{"compound": "manganese(II) nitride", "space_group": "I4/mmm, #139", "system": "uniaxial [001] strain of +3%", "method": "LDA", "remark": "not the ground state", "DOS within ~0.2 eV of E_F [states/eV per atom]": 0.739, "spin polarisation near the Fermi level [%]": -29.83, "max. atomic spin moment m_s [Bohr magnetons]": 2.785, "experiment": "unstrained Mn3N2 (I4/mmm): ordered moment 3.4 μB (for Mn, 11 K, neutron powder diffraction)"}
{"compound": "D019 Ni3In", "system": "at 12 gigapascals", "method": "LDA", "net spin moment [μB per atom]": 0.1}
{"compound": "CsLaCdTe3", "space_group": "Cmcm, #63", "method": "PET-OMat-S (machine-learned potential)", "mean atomic volume [Å³/atom]": 42, "experiment": "volume 39.28 Å³/atom (293 K, diffraction)"}
{"compound": "PbCuSeF", "space_group": "P4/nmm", "method": "PBEsol", "θ_D from elastic constants [K]": 204.5}
{"compound": "ordered Hf0.5Ti0.5O2", "space_group": "Cmmm, #65", "method": "r2SCAN", "mean atomic volume [Å³/atom]": 11}
{"compound": "Al2Si4Se11", "space_group": "P-1, #2", "method": "SevenNet-l3i5+D3(BJ) (machine-learned potential)", "remark": "without LO-TO splitting", "ω_max(Γ) [cm^-1]": 468}
{"compound": "Sr3Sb2P", "space_group": "P-62m", "system": "+1.2% shear strain between [1-100] and [11-20]", "method": "PET-MAD-S 1.6 (machine-learned potential)", "E(ε) − E(0) [meV per atom]": 0.334, "tangential stress [GPa]": 0.247}
{"compound": "Ag5Mn2Sb", "space_group": "I4mm", "method": "SevenNet-0 (machine-learned potential)", "remark": "doubtful: it relaxed to a cell whose proportions differ from the given one's by over 8%", "formation energy per atom [eV atom⁻¹]": 0.2}
{"compound": "PbSn4MgSe6", "space_group": "P2/m, #10", "method": "MS-PBEl", "mean atomic volume [Å³/atom]": 27}
{"compound": "Hg2ZnTe3", "space_group": "I4/mmm, #139", "method": "PBEsol", "theoretical E_g [eV]": 0.0}
{"compound": "La2O3", "space_group": "Pnma", "system": "+1% biaxial strain in the (100) plane, other dimensions held", "method": "HSE06", "theoretical E_g [eV]": 3.9, "experiment": "unstrained La2O3 (P-3m1): band gap 6.0 eV (indirect, approximate)"}
{"compound": "Ba2WAuO6", "space_group": "C2/m, #12", "method": "r2SCAN", "theoretical E_g [eV]": 0.0}